{"compound": "ZrTiVN3", "space_group": "P3m1", "system": "-3% biaxial strain in the (11-20) plane", "method": "WC", "computed band gap [eV]": 0.00}
{"compound": "FePdNiPt", "space_group": "P4/mmm", "method": "DFT (PBEsol)", "density of states within about 0.2 eV of the Fermi level [states/eV per atom]": 0.942, "spin polarisation near the Fermi level [%]": -58.94, "largest spin moment on one atom [μB]": 3.087}
{"compound": "tetragonal Al4PtZn", "space_group": "I422, No. 97", "system": "+1.6% uniaxial strain along [001]", "method": "DFT-LDA", "lattice constant a [Å]": 6.097, "lattice constant c [Å]": 5.046, "density [g/cm³]": 6.521, "mean distance to the nearest neighbour [Å]": 2.596, "shortest distance from Zn to its first shell of neighbours [Å]": 2.523, "longest distance from Zn to its first shell of neighbours [Å]": 2.632}
{"compound": "tetragonal O6RuSr2Ta", "space_group": "P4/mmm, No. 123", "system": "+2.25% uniaxial strain along [110]", "method": "DFT (PBEsol)", "lattice constant a [Å]": 3.997, "lattice constant c [Å]": 7.879, "density [g/cm³]": 7.301, "mean distance to the nearest neighbour [Å]": 2.111, "shortest distance from Sr to its first shell of neighbours [Å]": 2.658, "longest distance from Sr to its first shell of neighbours [Å]": 2.963}
{"compound": "rhombohedral iron sesquioxide", "space_group": "R-3c, No. 167", "system": "+1% uniaxial strain along [11-20]", "method": "CHGNet 0.3.0 (machine-learned potential)", "volume [Å³ per atom]": 10.7, "observed": "unstrained Fe2O3 (R-3c): volume 10.06 Å³/atom (diffraction)"}
{"compound": "Ni", "space_group": "Fm-3m", "method": "DFT (PBEsol)", "remark": "doubtful", "Young's modulus (Hill average) [GPa]": 275.1, "elastic constant C11 [GPa]": 313.4, "Poisson's ratio (Hill average)": 0.299, "longitudinal speed of sound in a polycrystal [km/s]": 6.264, "observed": "Young's modulus 210 GPa (approximate), C11 250 GPa (rounded values), Poisson's ratio 0.3 (fcc), longitudinal speed of sound 5.81 km/s (298 K)"}
{"compound": "L1₀-ordered AgAu", "system": "+0.5% biaxial strain in the (100) plane", "method": "EAM (force field)", "volume [Å³ per atom]": 16.8}
{"compound": "TiBiFe2O6", "space_group": "R3", "system": "-2% biaxial strain in the (11-20) plane", "method": "CHGNet 0.3.0 (machine-learned potential)", "energy relative to the unstrained cell [meV/atom]": 4.673, "mean in-plane stress, positive in tension [GPa]": -2.982}
{"compound": "trigonal CrMo4N6Nb", "space_group": "P3m1, No. 156", "method": "DFT-LDA", "magnetic moment [μB per atom]": 0.00}
{"compound": "orthorhombic Ag2Mg", "space_group": "Immm, No. 71", "method": "DFT (r2SCAN)", "lowest optical phonon at the zone centre (negative if imaginary) [cm⁻¹]": 106.5}
{"compound": "cubic cobalt antimony sulfide", "space_group": "P2_13, No. 198", "system": "-1% uniaxial strain along [001]", "method": "PBE0", "remark": "doubtful: the step to a band edge, which was taken from another method's bands, may not hold here", "computed band gap [eV]": 2.22, "observed": "unstrained CoSbS (pararammelsbergite type, Pbca): band gap 0.5 eV (thermal gap, from data above 600 K, resistivity vs temperature)"}
{"compound": "rhombohedral CGeSi3", "space_group": "R3m, No. 160", "system": "+3.6% biaxial strain in the (0001) plane, other dimensions held", "method": "rev-vdW-DF2", "density of states within about 0.2 eV of the Fermi level [states/eV per atom]": 0.056, "energy relative to the unstrained cell [meV/atom]": 28.39, "mean in-plane stress, positive in tension [GPa]": 6.954}
{"compound": "Mg2SiO4", "space_group": "Fd-3m", "system": "+3.6% shear strain between [001] and [110]", "method": "MACE-MPA-0 (machine-learned potential)", "energy relative to the unstrained cell [meV/atom]": 4.786, "shear stress [GPa]": 4.365}
{"compound": "triclinic GeO8Si2Ti", "space_group": "P-1, No. 2", "method": "PBE0", "computed smallest direct gap [eV]": 4.267}
{"compound": "orthorhombic CN2Ta2W", "space_group": "Amm2, No. 38", "method": "DFT (PBE)", "longest distance from Ta to its first shell of neighbours [Å]": 2.187}
{"compound": "orthorhombic Co12TaTiW2", "space_group": "Amm2, No. 38", "system": "+1.5% biaxial strain in the (001) plane, other dimensions held", "method": "PET-OMat-S (machine-learned potential)", "energy relative to the unstrained cell [meV/atom]": 8.657, "mean in-plane stress, positive in tension [GPa]": 7.596}
{"compound": "Ti4PdPt3Si4", "space_group": "P-43m", "method": "PET-MAD-S 1.6 (machine-learned potential)", "lowest optical phonon at the zone centre (negative if imaginary) [cm⁻¹]": 112.7}
{"compound": "GeSe2", "space_group": "Ibam", "method": "PBE+D3(BJ)", "computed smallest direct gap [eV]": 0.847, "observed": "GeSe2 (P21/c): band gap 2.5 eV (crystalline)"}
{"compound": "rhombohedral BiFeO3", "space_group": "R3c", "method": "PW91", "largest spin moment on one atom [μB]": 3.691, "observed": "ordered moment 3.7 μB (perovskite, for Fe, neutron diffraction)"}
{"compound": "trigonal CMoNZr", "space_group": "P-3m1, No. 164", "system": "-1.5% biaxial strain in the (0001) plane", "method": "DFT (PBEsol)", "lattice constant a [Å]": 2.979, "lattice constant c [Å]": 11.60, "density [g/cm³]": 7.946, "mean distance to the nearest neighbour [Å]": 2.207, "shortest distance from Zr to its first shell of neighbours [Å]": 2.305, "longest distance from Zr to its first shell of neighbours [Å]": 2.350}
{"compound": "orthorhombic tridymite (silicon dioxide)", "space_group": "C222_1, No. 20", "system": "-2% uniaxial strain along [001]", "method": "MACE-MPA-0 (machine-learned potential)", "energy relative to the unstrained cell [meV/atom]": 1.236, "uniaxial stress, positive in tension [GPa]": -1.253}
{"compound": "rock-salt ZrN", "space_group": "Fm-3m", "method": "RPBE", "density of states within about 0.2 eV of the Fermi level [states/eV per atom]": 0.348, "mean Fermi velocity [10⁵ m/s]": 9.837}
{"compound": "trigonal B2C2HgLi", "space_group": "P-3m1, No. 164", "system": "at 6 GPa", "method": "r²SCAN+D3(BJ)-ATM", "density of states within about 0.2 eV of the Fermi level [states/eV per atom]": 0.221}
{"compound": "RhMnS4", "space_group": "P21/c", "method": "DFT (PBEsol)", "remark": "doubtful", "density of states within about 0.4 eV of the Fermi level [states/eV per atom]": 0.174}
{"compound": "monoclinic SnTe4Ti", "space_group": "P2/m, No. 10", "method": "r²SCAN+D3(BJ)-ATM", "density of states within about 0.2 eV of the Fermi level [states/eV per atom]": 0.367, "shear modulus (Hill average) [GPa]": 12.73, "Young's modulus (Hill average) [GPa]": 33.23}
{"compound": "hexagonal tantalum monocarbide", "space_group": "P-6m2, No. 187", "system": "on the lattice of MoC", "method": "DFT (PBE)", "lowest optical phonon at the zone centre (negative if imaginary) [cm⁻¹]": 585.7}
{"compound": "NiTiF6", "space_group": "Fm-3m", "method": "DFT (PBE)", "magnetic moment [μB per atom]": 0.25}
{"compound": "monoclinic HfS2Se2Zr", "space_group": "C2, No. 5", "method": "DFT (PBEsol)", "computed band gap [eV]": 1.56}
{"compound": "rhombohedral Ge3O8Si", "space_group": "R-3, No. 148", "system": "+1.6% uniaxial strain along [1-100], other dimensions held", "method": "PBE+D3", "electron effective mass [electron masses]": 0.18}
{"compound": "monoclinic Se5TaTe3W3", "space_group": "Pm, No. 6", "method": "PBE+D3(BJ)", "volume [Å³ per atom]": 21.8}
{"compound": "tetragonal HfO6Sr2Zr", "space_group": "I4/m, No. 87", "system": "+1.6% biaxial strain in the (001) plane, other dimensions held", "method": "DFT (r2SCAN)", "remark": "doubtful", "hole mass (harmonic mean over directions) [m_e]": 2.151}
{"compound": "trigonal C6GeSi5", "space_group": "P3m1, No. 156", "system": "on the lattice of SnSi5C6", "method": "HSE06@PBE", "computed band gap [eV]": 2.61}